Simulation summary

According to PET-OMAD-S (machine-learned potential), S on the C site (next to 2 Mo, 3 Ta and 1 W) in Ta2WMoC4 [C2, no. 5] (sublattice concentration 1/12) has a ΔE_sub of -0.95 eV.

At the AM05 level, RbNa3F4 [Pm-3m, no. 221] (remark: doubtful: the cell and its end members may not have kept one structure) shows a ΔE_mix vs. Fm-3m NaF and Fm-3m RbF of 125.0 meV/atom.

According to PBE, GaAlN2(010) [Cm, no. 8] (thickness t = 4.8 Å) has an electron affinity of 3.90 eV.

According to PBEsol, the (11-20) surface of In3PAs2 [P3m1] (4.2 Å film) has a computed lowest direct bandgap of 1.647 eV. As measured, bulk In3PAs2 (alloy, F-43m) has a band gap of 0.7 eV (0 K, transmission edge and photoluminescence).

According to PET-OMat-S+D3(BJ) (machine-learned potential), AuLiTe4(010) [P2/c, no. 13] (thickness t = 4.4 Å) has a surface energy of 0.39 J m-2.

At the LDA level, a neutral Lu-site vacancy in B2 MgLu [Pm-3m, no. 221] (cell size N_atoms = 32) shows a N(E) within ~0.4 eV of E_F of 0.963 states/eV per atom.

According to PBE, CaCuP(11-20) [P6_3/mmc, no. 194] (thickness t = 8.1 Å) has an IP of 3.67 eV.

According to vdW-DF-C09, palladium(110) (thickness t = 16.4 Å) has a work function Φ of 4.90 eV. Measurements on the (110) surface of Pd (Fm-3m) find a work function of 5.2 eV ((110) face).

According to PBEsol, Cl on the O site (site 2 of 6) in MgZn5O6 [P3m1, no. 156] (sublattice concentration 1/18) has a ΔE_sub of 2.28 eV.

At the HSE03 level, Bi on the Cd site (site 1 of 2) in Mg2Cd3ZnTe6 [P2, no. 3] (sublattice concentration 1/6) (remark: doubtful) shows a M_tot per cell of 1 μ_B.

According to MACE-MPA-0 (machine-learned potential), Sn on the Al site (site 3 of 3) in zirconium trialuminide [C2/m, no. 12] (sublattice concentration 1/24) has a ΔE_sub of 0.91 eV.

At the PBE level, lithium metagallate [P4_12_12, no. 92] (remark: doubtful) shows an orientationally averaged effective hole mass (harmonic average) of 1.892 m_e.